Calculated properties

When wurtzite indium nitride in P6_3mc (+4.5% shear deformation between [1-100] and [0001]) is calculated with DFT (r2SCAN), the lowest optical phonon at the zone centre (negative if imaginary) is 86.82 cm⁻¹.
When Al2C in P-3m1 is calculated with r²SCAN+rVV10, the density of states within about 0.2 eV of the Fermi level is 0.308 states/eV per atom.
When Sr2CdCu in R3m is calculated with MACE-MPA-0 (machine-learned potential), the elastic constant C44 is 8.50 GPa, the Poisson's ratio (Hill average) is 0.313, the longitudinal speed of sound in a polycrystal is 2.716 km/s, the transverse speed of sound in a polycrystal is 1.417 km/s and the elastic Debye temperature is 142.3 K.
We ran hybrid DFT (HSE06) on TaIrGe in F-43m (+2.4% biaxial strain in the (110) plane) and found that its calculated band gap is 1.53 eV. Experimentally, unstrained TaIrGe (cubic half-Heusler (LiAlSi-type), F-43m) has a band gap of 1.64 eV (ceramic, 300 K, UV-vis diffuse reflectance).
When NbIrSi2 in Pmc2_1 is calculated with PET-OMat-S (machine-learned potential), the lowest optical phonon at the zone centre (negative if imaginary) is 75.88 cm⁻¹.
We ran SevenNet-0 (machine-learned potential) on BaSrGa2Sn2 in P4mm and found that its lowest optical phonon at the zone centre (negative if imaginary) is 20.13 cm⁻¹.
When iron tetrafluoride (FeF4) in Cmmm is calculated with hybrid DFT (HSE06) (remark: not the ground state), the net magnetic moment is 0.00 μB/atom.
We ran SevenNet-0 (machine-learned potential) on Ag8InSn3 in Imm2 and found that its shear modulus (Hill average) is 8.71 GPa, its Young's modulus (Hill average) is 25.00 GPa, its highest zone-centre vibration of the computed cell is 125.1 cm⁻¹, its energy of mixing from Ag2In and Ag2Sn in the Cmcm structure is -1.868 meV/atom, its Poisson's ratio (Hill average) is 0.435 and its longitudinal speed of sound in a polycrystal is 2.892 km/s.
We ran DFT (r2SCAN) on K2CdSiS4 in C2 (remark: without LO-TO splitting) and found that its highest zone-center phonon frequency is 507 cm-1.
When Na2YSbTe4 in P2/m is calculated with MACE-MPA-0+D3(BJ) (machine-learned potential), the volume is 30.2 Å³/atom.
We ran BEEF-vdW on NiSn in P6_3/mmc (at the lattice parameters of IrSn) and found that its density of states within about 0.2 eV of the Fermi level is 0.726 states/eV per atom and its largest spin moment on one atom is 0.000 μB.
When magnesium cyanamide (MgCN2) in R-3m (+1% biaxial strain parallel to (11-20), zero out-of-plane strain) is calculated with hybrid DFT (HSE06), the calculated band gap is 5.05 eV.
When MgIn2SiN4 in I-42m is calculated with DFT-LDA, the calculated band gap is 1.29 eV.
When HgPb2Cl4 in C2/m is calculated with SOGGA11, the mean electronic relative permittivity is 3.863 and the long-wavelength refractive index (mean over directions) is 1.965.
We ran r²SCAN+D3(BJ) on bismuth(III) selenide (Bi2Se3) in P-3m1 and found that its density is 7.363 g/cm³, its mean distance to the nearest neighbour is 2.894 Å, its lattice constant a is 4.136 Å, its lattice constant c is 9.969 Å and its mean distance from the Bi site to its 6 nearest neighbours is 2.961 Å. Measurements on Bi2Se3 (R-3m) find a density of 7.51 g/cm³ (298 K).
We ran DFT (r2SCAN) on R-niobium(V) oxide (+1.8% shear deformation between [010] and [001]) and found that its energy relative to the unstrained cell is 0.755 meV/atom and its shear stress is 0.953 GPa.
When BaHfSb2O8 in P-3m1 is calculated with SevenNet-0 (machine-learned potential), the bulk modulus is 50 GPa.
When PdAl2 in Fm-3m is calculated with vdW-DF-cx, the density of states within about 0.4 eV of the Fermi level is 0.399 states/eV per atom.
We ran DFT (PBEsol) on AlPTeSe3 in P1 and found that its volume is 27.0 Å³/atom.
We ran PET-OMat-S (machine-learned potential) on Cs3RbS2 in P-4m2 and found that its shear modulus (Hill average) is 5.65 GPa, its Young's modulus (Hill average) is 14.92 GPa, its elastic constant C11 is 22.22 GPa, its elastic constant C12 is 11.78 GPa, its elastic constant C13 is 7.26 GPa and its elastic constant C33 is 26.71 GPa.
When NaIn2GaBr4 in P2/m is calculated with DFT (r2SCAN), the mean electronic relative permittivity is 5.097 and the long-wavelength refractive index (mean over directions) is 2.258.
We ran r²SCAN+D3(BJ)-ATM on silver cadmium iodide (Ag2CdI4) in P-42m and found that its static dielectric constant is 6.8.
When Li5AgCu4 in Cmmm is calculated with MACE-MPA-0 (machine-learned potential) (remark: without LO-TO splitting), the highest zone-center phonon frequency is 406 cm-1.
We ran DFT (PBEsol) on Au2B in P6_3/mmc (at the lattice parameters of Pt2B) and found that its resistivity from phonons at 300 K (in the basal plane) is 11.01 μΩ cm, its resistivity from phonons at 300 K (along c) is 10.03 μΩ cm, its electron-phonon coupling constant λ is 0.485 and its electrons' mean free path at 300 K is 9.031 nm.